Calculated properties

With GGA-PBEsol, we obtain for the LiYNCl(11-20) surface (space group No. 160) (slab thickness = 7.0 Å) a theoretical band gap of 2.03 eV.
With GGA-PBE, we obtain for the HfO2(001) surface (space group No. 61) (slab thickness = 15.3 Å) a mean distance to the nearest neighbour of 2.058 Å, a distance between the film's outermost nuclei of 14.42 Å and a shortest distance between two atoms of 1.957 Å.
With GGA-PBEsol, we obtain for the hcp Pb(0001) surface (slab thickness = 17.5 Å) a surface energy of 0.34 J/m2. In experiments on Pb (fcc, Fm-3m), the mean surface energy is 0.6 J/m².
Calculations on a neutral Ti vacancy (site 1 of 4) in Ti2NbCN2 (space group Amm2) (24-atom cell) with r²SCAN yield a mean outward shift of the defect site's first shell of neighbours of 0.071 Å and a largest shift of a host atom of 0.133 Å.
With HSE06@PBE, we obtain for an isolated sheet of ordered Mg0.5Zn0.5H2O2 a theoretical widest gap near the Fermi level of 4.394 eV and a theoretical gap between filled and empty levels of 4.394 eV.
Calculations on the Vac_N⁰ defect (site 1 of 4) in Sc4In3N7 (space group No. 12) (supercell size: 42 atoms) with GGA-PBE yield a theoretical widest gap near the Fermi level of 0.340 eV and a theoretical gap between filled and empty levels of 0.000 eV.
Calculations on the As_Si defect (site 2 of 2) in Si-XII (substituted fraction x = 1/32) with LDA (remark: doubtful: it includes the strain energy of another functional's geometry) yield a substitution energy of 0.45 eV.
Calculations on the Vac_In⁰ defect (site 1 of 2) in ordered In0.25Ga0.375Al0.375N (space group No. 6) (supercell size: 32 atoms) with GGA-PBEsol yield a mean outward shift of the defect site's first shell of neighbours of 0.075 Å and a largest shift of a host atom of 0.181 Å.
Calculations on the NiCu6(100) surface (space group No. 12) (slab thickness = 12.6 Å) with LDA (remark: doubtful: the k-mesh, or the interpolation on it, may be too coarse) yield a density of states within about 0.2 eV of the Fermi level of 0.448 states/eV per atom.
With HSE06@PBE, we obtain for a (110)-oriented film of GaAs (thickness ≈ 10 Å) an electron affinity of 3.88 eV.
With PBE+D3(BJ), we obtain for an isolated sheet of ordered MoS0.5Se1.5 (space group No. 8) (3-layer slab) a hole mass (harmonic mean over directions) of 0.952 m_e.
With PET-OMAD-S (machine-learned potential), we obtain for a neutral Ge vacancy in a sheet of GeBiSbTe4 (28-atom cell, from the pure elements) a formation energy of 1.40 eV.
Calculations on the Vac_Si⁰ defect (site 1 of 3) in ordered Ge1.5Si1.5N4 (space group No. 6) (supercell size: 28 atoms) with mBJ yield a net spin moment of the cell of 4 μB and a largest spin moment on one atom of 0.619 μB.
Calculations on omega-Ti with GGA-PBEsol yield a volume of 16.5 Å³/atom. As measured, Ti (P63/mmc) has a volume of 17.66 Å³/atom (diffraction).
With GGA-PBEsol, we obtain for the (001) surface of PdNiSi2 (space group P21) (9.3 Å film) a mean distance to the nearest neighbour of 2.400 Å, a distance between the film's outermost nuclei of 7.506 Å and a shortest distance between two atoms of 2.359 Å.
Calculations on ordered Sr1.5Ca1.5NbO4 (space group No. 69) with r²SCAN (remark: doubtful) yield a density of states within about 0.4 eV of the Fermi level of 0.459 states/eV per atom.
Calculations on the ordered Ta0.25Nb0.75O2(010) surface (space group No. 65) (slab thickness = 3.5 Å) with MACE-MPA-0 (machine-learned potential) yield a surface energy of 1.23 J/m2.
Calculations on TiTaSi4 (space group F222) with GGA-PBE yield a density of states within about 0.4 eV of the Fermi level of 0.274 states/eV per atom.
Calculations on the BaNa9(11-20) surface (space group No. 187) (slab thickness = 7.8 Å) with GGA-PBE yield a mean distance to the nearest neighbour of 3.633 Å, a distance between the film's outermost nuclei of 7.492 Å and a shortest distance between two atoms of 3.552 Å.
Calculations on ordered Hf0.5Ti0.5Si (space group No. 31) with vdW-DF-cx (remark: doubtful: it includes the strain energy of another functional's geometry) yield a formation energy of -0.83 eV/atom.
With GGA-PBEsol, we obtain for Ba2PbZn3O6 (space group No. 5) an energy of mixing from BaZnO2 and PbZnO2 in the P3121 structure of -4.361 meV/atom.
With LDA, we obtain for TaMo2SnSe6S2 (space group P-6m2) a volume of 20.1 Å³/atom.
Calculations on BiBr3 (space group P-31m) with PBE+D3 yield a hole mass (harmonic mean over directions) of 1.206 m_e.
With PBE0@PBE, we obtain for an isolated sheet of HfSSe (space group No. 156) (1 ML) a theoretical smallest direct gap of 3.283 eV.